DFT results

TiMnCo₂ [P4/mmm] / DFT (r2SCAN) / elastic constant (C11) 309 GPa / elastic constant (C12) 75.3 GPa / elastic constant (C13) 117 GPa / elastic constant (C33) 286 GPa / elastic constant (C44) 131 GPa / elastic constant (C66) 89.3 GPa
C₈H₂₄Cl₂N₄ [P2₁/c] / r2SCAN+rVV10 / electron density of states mass 2.0 m_e / effective density of conduction states at 300 K 7.1e+19 per cm³ / distance to the next conduction band 0.00 eV / hole mass 5.6 m_e / hole density of states mass 12 m_e / effective density of valence states at 300 K 9.9e+20 per cm³
BaSr₂AlO [P4/mmm] / r2SCAN+rVV10 / field gradient Vzz (Ba) -9.32 ×10²¹ V/m² / field gradient's asymmetry (Ba) 0.32 / quadrupole coupling size (Ba) 53.2 MHz / highest NQR line (Ba) 27.1 MHz / field gradient Vzz (Sr) -10.0 ×10²¹ V/m² / field gradient's asymmetry (Sr) 0.06
La₂Zn₄AlGe₃ [P4̄m2] / DFT (r2SCAN) / field gradient Vzz (La) 4.94 ×10²¹ V/m² / field gradient's asymmetry (La) 0.70 / quadrupole coupling size (La) 24.6 MHz / highest NQR line (La) 4.99 MHz / field gradient Vzz (Al) -3.11 ×10²¹ V/m² / field gradient's asymmetry (Al) 0.00
Mg₂Pd₂Pt₄P [I4/mmm] / DFT (r2SCAN) (remark: elastically unstable) / density 12.3 g/cm³
Sc₈Ni₂Rh [C2/m] / DFT (r2SCAN) / elastic constant (C46) 6.9 GPa
Fe4Ni3Pt4 [Immm] / DFT (r2SCAN) / shear modulus 76.1 GPa / Young's modulus 204 GPa / Poisson ratio 0.34 / density 13.7 g/cm³ / hydrostatic bulk modulus 212 GPa / universal anisotropy index 1.2
CsK₂LaV₂O₈ [P2₁/m] / r2SCAN shifted to the HSE06 gap / onset of direct absorption at 1 per μm 5.35 eV / calculated onset above band gap 0.02 eV / onset of direct absorption at 10 per μm 5.46 eV / direct absorption at 589 nm 0.00 per μm / efficiency of an ideal solar cell 0.5 μm thick by direct absorption 0.0 %
ScIrPtGa [Pmmm], Mössbauer signal from 193Ir nuclei / DFT (r2SCAN) / isomer shift against Ir metal (Ir) -0.01 mm/s
molybdic anhydride (MoO₃) [Cmcm] / GW (G0W0@r2SCAN) / calculated least direct gap 3.15 eV / quasiparticle weight at valence top 0.72 / quasiparticle weight at conduction bottom 0.77 / calculated band gap with spin-orbit coupling 3.03 eV / calculated least direct gap with spin-orbit coupling 3.15 eV; vs expt.: MoO3 (Pnma): band gap = 2.9 eV (crystalline); MoO3 (orthorhombic alpha-MoO3, Pnma): smallest direct gap = 3.2 eV (nanostructure, diffuse reflectance spectroscopy)
K₂Zn₃SnAs₄ [Cm] / r2SCAN+rVV10 / states at Fermi level with spin-orbit coupling 0.012 per eV per atom
YTiP₂ [R3̄m] / DFT (r2SCAN) / net moment 0.00 μB/atom
Al₂Se₂S [I4₁md] / r2SCAN+rVV10 / nearest neighbours (Al–S) 2.21 Å / nearest neighbours (Al–Se) 2.40 Å
C8H12FNO4S [P-1] / r2SCAN+rVV10 / bulk over shear modulus 2.47 / longitudinal sound speed 3.56 km/s / transverse sound speed 1.83 km/s / mean sound speed 2.05 km/s / Debye temperature 295 K / minimum lattice thermal conductivity 0.94 W/(m K)
Zr6MoRh [I4/mmm] / DFT (r2SCAN) / mean Bader charge (Zr) 0.52 e / mean Bader charge (Mo) -1.21 e / mean Bader charge (Rh) -1.88 e
Ba₄Pd₃ [I4̄3d] / DFT (r2SCAN) / absorption of a small sphere in water (400 to 700 nm) 18 μm²/μm³ / absorption of a small sphere in water (700 to 1350 nm) 8.2 μm²/μm³
tantalum(IV) telluride (TaTe₂) [Pnma] / hybrid DFT (HSE06) / calculated band gap with spin-orbit coupling 0.00 eV; vs expt.: TaTe2 (C2/m): band gap = 0 eV (metallic, no gap)
Y2AgIn2 [P4/mbm] / DFT (r2SCAN) / electrons per atom (filled shells, Y 4d) 2.0 / band centre from the Fermi level (filled shells, Y 4d) -1.53 eV / electrons per atom (filled shells, Ag 4d) 9.7 / band centre from the Fermi level (filled shells, Ag 4d) -4.79 eV / electrons per atom (filled shells, In 5s) 1.2 / band centre from the Fermi level (filled shells, In 5s) -5.76 eV
CuFeCr₄Se₄S₄ [F4̄3m] / r2SCAN+SOC / spin magnetisation 0.31 T
Na₂Cu₂PaSe₄ [C2/m] / DFT (r2SCAN) / hole mass (at 2° from a) 33 m_e / hole mass (along b) 38 m_e
Zr₆TaIn₅ [Cmmm] / DFT (r2SCAN) (remark: metallic, and in good metals electrons carry most of the heat) / bulk over shear modulus 2.47 / longitudinal sound speed 4.41 km/s / transverse sound speed 2.26 km/s / mean sound speed 2.53 km/s / Debye temperature 270 K / minimum lattice thermal conductivity 0.64 W/(m K)
Sr₈Bi₅Sb [I4̄] / r2SCAN+rVV10 / mean Bader charge (Sr) 1.36 e / mean Bader charge (Bi) -1.79 e / mean Bader charge (Sb) -1.91 e
Li3Rh2Ga3 [R3m] / DFT (r2SCAN) / mean Bader charge (Li) 0.84 e / mean Bader charge (Rh) -1.29 e / mean Bader charge (Ga) 0.02 e
Sc₂CoSi₂ [Pbam] / DFT (r2SCAN) / field gradient Vzz (Sc) -0.79 ×10²¹ V/m² / field gradient's asymmetry (Sc) 0.68 / quadrupole coupling size (Sc) 4.22 MHz / highest NQR line (Sc) 0.859 MHz / field gradient Vzz (Co) 2.94 ×10²¹ V/m² / field gradient's asymmetry (Co) 0.41